Calculated properties

Fe (space group No. 225), biaxially strained by +3% in the (110) plane
functional: MEAM (force field)
strain energy per atom: 10.23 meV/atom
mean in-plane normal stress in the tension-positive convention: 4.584 GPa

SiSn (space group No. 186)
functional: SCAN
calculated bandgap energy: 0.3 eV

sinoite (Si2N2O), biaxially strained by -1.6% in the (001) plane
functional: PET-MAD-S 1.6 (machine-learned potential)
strain energy per atom: 6.028 meV/atom
mean in-plane normal stress in the tension-positive convention: -4.969 GPa

TiV3Co4Si4 (space group No. 6), ε_[100] = +1.6%, uniaxial
functional: PBEsol
lattice parameter a: 6.024 Å
cell length b: 3.532 Å
cell length c: 6.760 Å
ρ: 6.336 g/cc
average nearest-neighbor distance ⟨dNN⟩: 2.322 Å
shortest bond length from Si to its first coordination sphere: 2.216 Å

delafossite PtCoO2, ε_[11-20] = -4.5%, uniaxial
functional: r2SCAN
calculated bandgap energy: 0.0 eV
lab value: unstrained PtCoO2 (delafossite 3R, R-3m): band gap 0 eV (metallic, no gap)

YInAl2N4 (space group No. 25)
functional: PET-MAD-S 1.6+D3(BJ) (machine-learned potential)
frequency of the lowest Γ-point optical mode (negative values denote imaginary frequencies): -244.9 cm⁻¹

Zr2MoSnTe8 (space group No. 10)
functional: r2SCAN
electronic density of states near the Fermi level (within about 0.4 eV): 0.445 states/eV per atom
spin polarization P close to the Fermi level: 24.70 %
largest single-site spin moment (m_max): 1.768 μB

AgCuAl2 (space group P-6m2), +3% biaxial strain in the (10-10) plane
functional: LDA
calculated bandgap energy: 0.0 eV